Simulation summary

crystal & space group & case & lab value & theory & remark & result \\
\hline
Bi2FeLaO6 & R3 & - & - & DFT-LDA & doubtful: it includes the strain energy of another functional's geometry & energy of formation -1.88 eV per atom \\
BaHfNbO6Sr & F-43m & - & - & DFT (PBEsol) & doubtful: it includes the strain energy of another functional's geometry & energy of formation -3.13 eV per atom \\
hcp Ag & - & +1.5% biaxial strain in the (0001) plane & unstrained Ag (P63/mmc): volume = 17.81 Å³/atom (diffraction) & PBE+D3(BJ) & - & volume 17.3 Å³ per atom \\
Al3GaN4 & P3m1 & +3% biaxial strain in the (0001) plane & - & DFT (PBEsol) & - & hole mass (harmonic mean over directions) 0.619 m_e; energy relative to the unstrained cell 24.90 meV/atom; mean in-plane stress, positive in tension 11.95 GPa \\
AgCLiS3 & Cc & - & - & DFT (PBEsol) & - & mean electron mass 1.94 electron masses \\
AlGaLu2O6 & R3 & - & - & DFT (PBE) & doubtful & mean distance from the Lu site to its 6 nearest neighbours 2.266 Å \\
Ge2Sn3 & P4/mbm & - & - & DFT (PBE) & - & volume 24.5 Å³ per atom \\
AuCuO & Cmme & - & - & PBEsol+D3(BJ) & doubtful: it includes the strain energy of another functional's geometry & energy of formation 0.02 eV per atom \\
NiSi2 & I4/mmm & - & - & DFT-LDA & - & density of states within about 0.2 eV of the Fermi level 0.498 states/eV per atom; mean Fermi velocity 6.506 10⁵ m/s; energy relative to the fluorite structure 408.2 meV/atom \\
AgAsO2 & C2 & +1.5% uniaxial strain along [001] & - & DFT (PBEsol) & - & calculated band gap 2.26 eV \\
CaCuP & P63/mmc & +1.5% biaxial strain in the (0001) plane, other dimensions held & - & DFT (PBEsol) & - & density of states within about 0.2 eV of the Fermi level 0.065 states/eV per atom; energy relative to the unstrained cell 5.748 meV/atom; mean in-plane stress, positive in tension 3.500 GPa \\
InN3Sc2 & I4/mmm & -2.25% uniaxial strain along [001], other dimensions held & - & DFT (PBE) & - & calculated band gap 0.56 eV \\
Na2O3Pt & Fddd & -3% biaxial strain in the (001) plane & Na2O3Pt (Fddd): a = 6.282, b = 9.062, c = 18.838 Å (diffraction, on the paper's own axes) & DFT (PBE) & - & lattice constant a 6.272 Å; lattice constant b 8.798 Å; lattice constant c 19.39 Å; density 7.177 g/cm³; mean distance to the nearest neighbour 2.135 Å; shortest distance from O to its first shell of neighbours 2.060 Å \\
BaHf2O6Pb & P4/mmm & - & - & DFT (PBEsol) & - & mean electron mass 0.65 electron masses \\
Bi2GeI2Sb2 & R-3m & -1.6% biaxial strain in the (0001) plane & - & rev-vdW-DF2 & - & lattice constant a 4.304 Å; lattice constant c 43.09 Å; density 7.118 g/cm³; mean distance to the nearest neighbour 3.086 Å; shortest distance from Ge to its first shell of neighbours 2.969 Å; longest distance from Ge to its first shell of neighbours 2.969 Å \\
Bi4GeSe8Sn & C2/m & - & - & GFN1-xTB (tight binding) & - & bulk modulus 54 GPa \\
CN4Zr5 & I4/m & - & - & DFT (PBEsol) & - & volume 12.0 Å³ per atom \\
BiLiNa2O4 & P-6m2 & - & - & DFT (PBEsol) & - & calculated band gap 0.00 eV \\
GaInSe3 & - & atomically thin sheet & - & DFT-LDA & - & calculated smallest direct gap 0.334 eV \\
BiHg2 & P6/mmm & - & - & DFT (PBE) & doubtful & density of states within about 0.2 eV of the Fermi level 0.483 states/eV per atom \\
HgMgTe3Zn & Imm2 & +2% uniaxial strain along [010], other dimensions held & - & PBEsol+U & - & calculated band gap 0.64 eV \\
HgS & P63mc & at 12 GPa & HgS (phase not stated) at ambient pressure: density = 7.73 g/cm³ & DFT (PBEsol) & - & lattice constant a 3.967 Å; lattice constant c 13.05 Å; density 8.689 g/cm³; mean distance to the nearest neighbour 2.432 Å; mean distance from the Hg site to its 4 nearest neighbours 2.435 Å \\
C5Nb4V & R-3m & -1% biaxial strain in the (11-20) plane & - & MACE-MPA-0 (machine-learned potential) & - & volume 10.8 Å³ per atom \\
low cristobalite (O2Si) & - & - & O2Si (amorphous): band gap = 8.9 eV (approximate) & PBE0@PBE & - & calculated band gap 8.20 eV \\